Simulation summary

Compound	Space group	System	observed	Theory	Remark	Result
monoclinic Cs2U2O7	No. 12	-	-	r2SCAN	-	shortest center-to-vertex distance in the O coordination polyhedron 1.851 Å; d_max from O to its first coordination shell 2.327 Å
monoclinic In4TeS3	No. 12	Cm order with 0% unlike pairs	-	B3LYP	doubtful: it includes the strain energy of another functional's geometry	total energy with respect to the Pm-ordered phase 22.93 meV atom⁻¹
tetragonal MoNi5Al4	No. 123	+1% biaxial strain in the (001) plane	-	r2SCAN	-	atomic volume 12.0 Å3/atom
tetragonal TiMo4Ge3	No. 139	-	-	r2SCAN	-	formation energy 0.01 eV/atom
rhombohedral MnPb3O8	No. 166	-	-	rev-vdW-DF2	-	reflectance at 589 nm 30.75 %; n at 589 nm 3.270; absorption index k at 589 nm 0.810; n at 193 nm 1.751; absorption index k at 193 nm 1.136
Ta6FeP2	P-62m	+3.38% shear strain between [1-100] and [11-20]	-	LDA	-	N(E) within ~0.2 eV of EF 0.704 states/eV per atom
chalcopyrite ZnSnAs2	No. 122	+2.4% uniaxial strain along [110]	unstrained ZnSnAs2 (I-42d): volume 25.04 Å³/atom (diffraction)	HSE06	-	atomic volume 25.8 Å3/atom
monoclinic C7H4Br2Se	No. 11	-	-	r2SCAN+D3(BJ)	-	formation energy 0.12 eV/atom
cubic V12GeAs3	No. 202	-	-	r2SCAN	-	formation energy -0.49 eV/atom
orthorhombic Cd2Sn2Se3Te	No. 38	-	-	r2SCAN+rVV10	-	mass per unit volume 6.464 g/cc; mean distance to the closest neighbouring atom 2.786 Å; a-axis length 8.464 Å; b-axis length 4.112 Å; lattice parameter c 12.20 Å; average of the 5 shortest interatomic distances from the Cd site 2.927 Å
triclinic PdO2F2	No. 2	-	-	MS1	doubtful	hole conductivity effective mass (directional harmonic mean) 4.285 m₀
rhombohedral BaLi4As2	No. 166	-	-	PBEsol	-	hole conductivity effective mass (directional harmonic mean) 0.361 m₀
γ-MoC	P-6m2	+2% uniaxial strain along [1-100]	-	r2SCAN	-	N(E) within ~0.2 eV of EF 0.201 states/eV per atom; Fermi-surface average of vF 5.750 10⁵ m/s; strain energy 7.273 meV atom⁻¹; σ (uniaxial, tension positive) 11.06 GPa
orthorhombic Li2MgBr4	No. 65	-	-	PBEsol+D3(BJ)	-	conduction-band effective mass 0.31 m₀
orthorhombic Nb5Cr	No. 65	+1% biaxial strain in the (001) plane	-	r2SCAN	-	d_max from Nb to its first coordination shell 3.485 Å; ε⊥ (normal to the (001) plane) -1.057 %
hexagonal NbCu3Al2	No. 194	-	-	SevenNet-0 (machine-learned potential)	without LO-TO splitting	maximum zone-center phonon frequency (no LO-TO splitting) 334 cm⁻¹
Cs4KCuO2S	P4/mmm	-	-	r2SCAN	-	calculated minimum vertical band gap 1.185 eV
Mo5Ni4	I4/mmm	-2% uniaxial strain along [110]	-	r2SCAN	-	N(E) within ~0.2 eV of EF 0.834 states/eV per atom; strain energy 2.404 meV atom⁻¹; σ (uniaxial, tension positive) -2.887 GPa
Ni2AgRu4	Imm2	-	-	PET-OMat-S (machine-learned potential)	-	atomic volume 13.6 Å3/atom
tetragonal Hf3TiFe4	No. 123	-	-	r2SCAN	-	atomic volume 14.6 Å3/atom
rhombohedral PtNi2Si4	No. 166	-	-	vdW-DF-cx	-	atomic volume 13.7 Å3/atom
orthorhombic Zn2Cd2S2SeTe	No. 39	-	-	PBE0	-	optical transition energy (median) 6.885 eV
Cu3In2Bi	Amm2	-	-	SevenNet-0 (machine-learned potential)	-	atomic volume 20.3 Å3/atom
orthorhombic CaAg4P2	No. 65	-	-	PET-MAD-S 1.6 (machine-learned potential)	-	atomic volume 18.5 Å3/atom